V4P3 (space group No. 63)
functional: r²SCAN
V/N: 13 Å3/atom

Al2Ni6B (space group No. 225)
functional: r2SCAN+rVV10
V/N: 11 Å3/atom

GaBaN (space group No. 129)
functional: HSE
V/N: 22 Å3/atom

SrSi4O9 (space group P321)
functional: r²SCAN
V/N: 11 Å3/atom

CoFe6Mn (space group No. 166)
functional: r²SCAN
V/N: 12 Å3/atom

SrSc2Te4 (space group Pnma)
functional: r2SCAN+rVV10
V/N: 31 Å3/atom

Cu3Na2Ge4O12 (space group No. 2)
functional: r²SCAN
V/N: 12 Å3/atom
measured: volume 12.12 Å³/atom (298 K, diffraction)

Al7InAg16B8O32 (space group No. 82)
functional: HSE
V/N: 11 Å3/atom

Ga3CuZr2 (space group No. 8)
functional: r2SCAN+rVV10
V/N: 17 Å3/atom

NiBi31O32Se16 (space group No. 99)
functional: r²SCAN
V/N: 19 Å3/atom

kesterite SnBeCu2S4
functional: r²SCAN
V/N: 18 Å3/atom

In15Sc16BiS48 (space group No. 1)
functional: HSE06+D3
V/N: 22 Å3/atom

PbCs2Te3 (space group No. 12)
functional: r2SCAN+rVV10
V/N: 46 Å3/atom

Sb2OSe2 (space group No. 129)
functional: r2SCAN+D4
V/N: 22 Å3/atom

InIrGd (space group No. 189)
functional: r²SCAN
V/N: 22 Å3/atom

lithium scandium tungstate (space group No. 15)
functional: r²SCAN
V/N: 11 Å3/atom